Computed values

Pd, (111) film, about 11 Å thick, with Co for the outermost Pd by GGA-PBEsol → vacuum work function 4.8 eV
TaNbMo4P6 (space group Cm), S substituting for P (site 2 of 3), 1 in 12 by PET-OMAD-S (machine-learned potential) → ΔE_sub 0.4 eV
Bi2Te3 (space group R-3m), under +1% of biaxial strain in the (0001) plane by PBE+D3(BJ) → a-axis lattice constant 4.427 angstrom, c-axis length 29.83 angstrom; vs observed: unstrained Bi2Te3 (R-3m): a = 4.35 Å
AlSc2N3 (space group C2/m, monoclinic) by r²SCAN → mean atomic volume 10 Å3/atom
Fe5Co (space group P-3m1, trigonal), biaxially strained by -0.8% in the (0001) plane ({111} in cubic notation) by GGA-PBE → a-axis lattice constant 2.466 angstrom, c-axis length 12.31 angstrom
Ge6SiC (space group P3m1, trigonal), gallium-for-germanium substitution (site 3 of 6), 1 of 24 replaced by rev-vdW-DF2 (remark: doubtful: it includes the strain energy of another functional's geometry) → ΔE_sub 0.1 eV
hexagonal gadolinia (space group P-3m1, trigonal) by MACE-MPA-0 (machine-learned potential) → heat of formation -3.6 eV/atom; vs observed: Gd2O3 (body-centred cubic, Ia-3): formation enthalpy = -3.763 eV/atom (298.15 K)
Li2TaNbO6 (space group R3), neutral Nb vacancy, 40-atom cell, from the pure elements by WC (remark: doubtful: it includes the strain energy of another functional's geometry) → energy of formation 17.5 eV
Ca4PSbO (space group I4mm, tetragonal) by r²SCAN → reciprocal of the direction-averaged inverse hole effective mass 0.370 mₑ
dinickel silicide (Ni2Si) (space group Pnma, orthorhombic) by SevenNet-0 (machine-learned potential) → heat of formation -0.6 eV/atom; vs observed: formation enthalpy = -141 kJ/mol (thermochemical value of Oelsen and Samson-Himmelstjerna)
wurtzite cadmium sulphide(10-10) surface, t_film = 14.3 Å by revPBE+D3(BJ) (remark: doubtful: it includes the strain energy of another functional's geometry) → γ_surf 0.6 J m-2
MgCd2C3N6 (space group C2/m, monoclinic) by HSE → computed band gap Eg 3.8 eV
ordered Ta0.25Nb0.75S2 (space group Cmmm, orthorhombic) by WC (remark: doubtful: it includes the strain energy of another functional's geometry) → heat of formation -1.0 eV/atom
ordered In0.75Al0.125Ga0.125P0.25Sb0.75 (space group Imm2, orthorhombic) by PET-MAD-S 1.6+D3(BJ) (machine-learned potential) → VRH shear modulus G 22.95 GPa, E_VRH 59.77 GPa, highest Gamma-point phonon wavenumber of the calculated cell 323.4 cm^-1, E_mix (ref. In3GaPSb3 and In3AlPSb3, both Amm2) 0.454 meV atom⁻¹, polycrystalline Poisson's ratio ν (Hill average) 0.302, empirical-model Hv 3.466 GPa
Ga3Al2BP6 (space group Cm, monoclinic) by PBE0@PBE → computed band gap Eg 2.6 eV
silica (SiO2), (100) surface slab, around 8 Å in thickness by HSE06@PBE → computed min. direct gap 6.512 eV